Task: estimate the r2SCAN result for SiSn (Fmmm) (+1.6% biaxial strain in the (010) plane).
Answer: longest distance from Si to its first shell of neighbours 2.637 Å and strain normal to the (010) plane -1.348 %

Task: estimate the AM05 result for molybdenum diphosphide (C2/m, #12) (at 12 GPa).
Answer: theoretical band gap 0.00 eV
As measured, MoP2 (orthorhombic Cmc21) at ambient pressure has a band gap of 0 eV (metallic, no gap).

Task: estimate the PBEsol result for Zr3IrCoNiAl3 (P-6, #174).
Answer: elastic constant C33 195.8 GPa, elastic constant C44 101.3 GPa, Poisson's ratio (Hill average) 0.308, longitudinal speed of sound in a polycrystal 5.761 km/s, transverse speed of sound in a polycrystal 3.036 km/s and elastic Debye temperature 401.5 K

Q: What does PBEsol give for ZnAsP (I212121, #24)?
A: The lowest optical phonon at the zone centre (negative if imaginary) is 79.66 cm⁻¹.

Q: What does revTPSS give for Cu7In (Fm-3m, #225)?
A: The formation energy is 0.04 eV/atom.

Q: What does r2SCAN give for NiSi2P3 (Imm2, #44) (+3% uniaxial strain along [100], other dimensions held) (remark: without LO-TO splitting)?
A: The highest zone-center phonon is 498 cm-1.

Task: estimate the vdW-DF result for Y2Ru4Ge2AsP (Amm2, #38).
Answer: formation energy -0.68 eV/atom

Task: estimate the HSE06 result for Ag2Zn2AlGaTe6 (P1, #1) (at 3 GPa).
Answer: volume 28.6 Å³/atom

Q: What does r2SCAN give for Rb2CrF5 (P4/mmm, #123) (+3% biaxial strain in the (001) plane)?
A: The volume is 19.8 Å³/atom.
In the lab, unstrained Rb2CrF5 (Pnma) shows a volume of 16.11 Å³/atom (diffraction).

Q: What does r2SCAN give for CaEuSn4 (P2/m, #10)?
A: The magnetic moment is 1.17 μB/atom.

Q: What does HSE06 give for Sc2ZrN3 (I4/mmm)?
A: The density of states within about 0.2 eV of the Fermi level is 0.151 states/eV per atom.

Q: What does PET-MAD-S 1.6 (machine-learned potential) give for RbK2Cu3Cl6 (C2/m, #12)?
A: The formation energy is -1.37 eV/atom.

Task: estimate the r2SCAN result for CaPd2AsP3 (Imm2, #44) (+1.2% biaxial strain in the (001) plane).
Answer: energy relative to the unstrained cell 3.419 meV/atom and mean in-plane stress, positive in tension 2.250 GPa

Q: What does WC give for AgCuHgSnS4 (I-4, #82) (remark: without LO-TO splitting)?
A: The highest zone-center phonon is 331 cm-1.

Task: estimate the rev-vdW-DF2 result for NaScAg2Cl6 (R3, #146) (+1.5% biaxial strain in the (0001) plane, other dimensions held).
Answer: theoretical smallest direct gap 2.744 eV

Q: What does rigid-ion Morse (force field) give for cubic perovskite barium zirconate (+3% shear strain between [110] and [001])?
A: The energy relative to the unstrained cell is 3.438 meV/atom and the shear stress is 2.486 GPa.

Task: estimate the r2SCAN result for TiNb2MoN4 (P3m1, #156) (remark: without LO-TO splitting).
Answer: highest zone-center phonon 600 cm-1

Q: What does HISS give for PdSbAs (Pmn21, #31) (+1.6% biaxial strain in the (001) plane)?
A: The volume is 21.2 Å³/atom.

Q: What does AM05 give for Mg2AuGaSe4 (I-42m)?
A: The volume is 25.9 Å³/atom.

Q: What does HSE06 give for SrZnPtO4 (P2/m, #10)?
A: The theoretical band gap is 3.35 eV.

Q: What does r2SCAN give for Si3GeO8 (R-3)?
A: The volume is 7.6 Å³/atom.

Q: What does PBEsol give for L12 ZrPt3 (Pm-3m, #221) (+1.5% biaxial strain in the (001) plane, other dimensions held) (remark: without LO-TO splitting)?
A: The highest zone-center phonon is 163 cm-1.

Task: estimate the TM result for BaAu (P63/mmc, #194) (on the lattice of BaIr).
Answer: theoretical band gap 0.00 eV

Q: What does optB88-vdW give for Ti4In3 (P6/mmm, #191)?
A: The volume is 19.2 Å³/atom.